First-principles data

Within BLYP, orthorhombic GeSc2SeTe3 (space group #44) (-1.5% biaxial strain in the (100) plane) is found to have a computed min. direct gap of 0.240 eV. wurtzite AlSb (-4.5% biaxial strain in the (0001) plane) was studied in GW (G₀W₀@PBEsol), where its computed min. direct gap equals 1.894 eV. In the lab, unstrained AlSb (F-43m) shows a smallest direct gap of 2.22 eV. Within HSE06@PBE, tetragonal Ga2InN3 (space group #119) (+2% biaxial strain in the (001) plane, other dimensions held) is found to have a computed min. direct gap of 1.577 eV. Within HSE06, CaPbZrTiO6 (space group P4mm) is found to have a computed min. direct gap of 4.241 eV. Cd3Zn3S5Se (space group Cm) was studied in PBE0@PBE, where its computed min. direct gap equals 3.073 eV. Within GW (G₀W₀@PBE), CdZnSeTe (space group Pmm2) (-2.4% biaxial strain in the (100) plane) is found to have a computed min. direct gap of 1.263 eV. Within HSE06@PBE, LiSi2N3 (space group Cmc21) is found to have a computed min. direct gap of 7.124 eV. Within HSE06@PBE, trigonal S3SeSnZr (space group #156) (+1.5% uniaxial strain along [1-100], other dimensions held) is found to have a computed min. direct gap of 2.109 eV. tetragonal BCuS2 (space group #122) (+2.4% biaxial strain in the (001) plane) was studied in GW (G₀W₀@PBEsol), where its computed min. direct gap equals 2.216 eV. In the lab, unstrained BCuS2 (I-42d) shows a band gap of 3.61 eV (powder, UV-Vis diffuse reflectance). Within GFN1-xTB (tight binding), monoclinic MoS3Se5W3 (space group #8) (+1.6% biaxial strain in the (100) plane) is found to have a computed min. direct gap of 1.560 eV. tetragonal CNa2SeZn2 (space group #99) (+1.2% uniaxial strain along [001]) was studied in PBEsol, where its computed min. direct gap equals 0.675 eV. Within PBEsol, tetragonal MgO6Sr2W (space group #87) (-1% biaxial strain in the (001) plane) is found to have a computed min. direct gap of 3.086 eV. In the lab, unstrained MgO6Sr2W (I4/m) shows an optical gap of 3.6 eV (onset of absorption, approximate). Within PBE0, orthorhombic BaO6PbSn2 (space group #38) is found to have a computed min. direct gap of 3.321 eV. Within HSE06@PBE, 2H-AgGaO2 (-2.4% biaxial strain in the (0001) plane) is found to have a computed min. direct gap of 3.178 eV. Measurements on unstrained AgGaO2 (Pna21) find a band gap of 2.19 eV (powder). Within PBEsol, monoclinic Al2GaInP4 (space group #8) (-1.5% biaxial strain in the (001) plane) is found to have a computed min. direct gap of 1.629 eV. hexagonal Ba6GeN2Te (space group #187) (-1% biaxial strain in the (0001) plane) was studied in HSE06@PBE (remark: doubtful: the step to a band edge, which was taken from another method's bands, may not hold here), where its computed min. direct gap equals 0.640 eV.